| compound | space group | theory | volume [Å^3/atom] | measured |
|---|---|---|---|---|
| LiAg | Fd-3m | PBEsol | 16.0 | LiAg (Pm-3m): volume 15.90 Å³/atom (diffraction) |